* B2 RhFe [Pm3̄m, #221]: PW91 magnetization M 2.09 μ_B/atom; vs measured: saturation moment per atom = 1.85 μB (CsCl-type, polycrystal, 52.0 at.% Rh; high-temperature ferromagnetic phase, extrapolated to 0 K, magnetization)
* WIrCoAl [P4mm, #99], lattice fixed to that of TiIrCoAl: DFT (PBEsol) magnetization M 0.37 μ_B/atom
* CaMnO₂ [C2/m, #12]: DFT (PBE) magnetization M 0.00 μ_B/atom
* Ca₂VGeO₆ [P4/mmm, #123]: DFT (PBEsol) magnetization M 0.08 μ_B/atom
* ordered VOCl₀.₅Br₀.₅, free-standing 2D crystal, biaxially strained in plane by +1.6%: DFT (PBE) magnetization M 0.67 μ_B/atom
* CrNbN₂ [P6̄m2, #187]: DFT (PBEsol) (remark: not the ground state) magnetization M 0.27 μ_B/atom
* nickel bromide [P3̄m1, #164], octahedral 1T input geometry: r2SCAN meta-GGA magnetization M 0.67 μ_B/atom
* AgCo2Sn [Pmm2]: r2SCAN meta-GGA magnetization M 0.88 μ_B/atom
* CdMnTe₂ [Pmn2₁, #31]: DFT-LDA (remark: not the ground state) magnetization M 1.25 μ_B/atom
* Sr₂RuNbO₆ [P4/mmm, #123], +2% uniaxial deformation along [110]: r2SCAN meta-GGA magnetization M 0.12 μ_B/atom
* Bi₂FeAlO₆ [R3, #146], +3% uniaxial deformation along [0001]: PW91 magnetization M 0.50 μ_B/atom
* RuCoPtNi [Pmm2]: DFT (PBEsol) (remark: doubtful) magnetization M 0.30 μ_B/atom
* FeAl2 [Pmmm]: DFT (PBE) magnetization M 0.00 μ_B/atom
* cobalt [Fm3̄m, #225], P = 20 GPa: r2SCAN meta-GGA (remark: doubtful) magnetization M 1.78 μ_B/atom; vs measured: Co (fcc, Fm-3m) at ambient pressure: saturation moment per atom = 1.7 μB (approximate value)
* KRbCo₂O₃ [R3̄m, #166]: DFT (PBEsol) (remark: not the ground state) magnetization M 0.38 μ_B/atom
* Mn₂Sb₂Al₂O₉ [Pbam, #55]: r2SCAN meta-GGA magnetization M 0.53 μ_B/atom
* CuMnRh2F12 [P-1]: AM05 (remark: not the ground state) magnetization M 0.25 μ_B/atom
* 1T-Li₂MnO₂: PBEsol+U magnetization M 1.00 μ_B/atom
* RuCoNi [I4mm, #107], lattice fixed to that of FeCoNi: DFT (PBEsol) (remark: doubtful) magnetization M 0.33 μ_B/atom
* Na₂MnZnF₆ [P4/mmm, #123]: PBE+U magnetization M 0.00 μ_B/atom
* Rb₅Ni₂FeO₆ [I4̄2d, #122]: PBE+U magnetization M 0.07 μ_B/atom
* rock-salt manganese sulfide: PBE+U (remark: not the ground state) magnetization M 2.50 μ_B/atom
* lanthanum cobalt manganite [Fm3̄m, #225]: DFT-LDA magnetization M 0.40 μ_B/atom; vs measured: La2CoMnO6 (P21/c): saturation moment per atom = 0.568 μB (powder, 5 K, vibrating-sample magnetometry at 5 T)
* CaMn₂Ge₂ [I4/mmm, #139]: vdW-DF2 magnetization M 0.89 μ_B/atom
* MnRh₂O₄ [Fd3̄m, #227]: r2SCAN meta-GGA magnetization M 0.00 μ_B/atom
* NiV2O6 [C2/m]: DFT (PBEsol) magnetization M 0.22 μ_B/atom
* TaCrMoC₃ [P3m1, #156], under biaxial strain of +2% in the (0001) plane, other dimensions fixed: DFT (PBE) magnetization M 0.29 μ_B/atom
* Fe2PdNi [P4/mmm], on the lattice of Fe2CoNi: DFT (PBEsol) (remark: doubtful) magnetization M 1.61 μ_B/atom
* K₂OsF₅Br [I4mm, #107]: HSE06 hybrid DFT magnetization M 0.22 μ_B/atom
* titanium tribromide, free-standing 2D crystal: HSEsol magnetization M 0.25 μ_B/atom
* Hf₃VCN₃ [Amm2, #38], [010]–[001] shear strain: +1.5%: PBE+rVV10L magnetization M 0.12 μ_B/atom
* Sr₂LaRuO₆ [R3̄, #148]: DFT-LDA magnetization M 0.30 μ_B/atom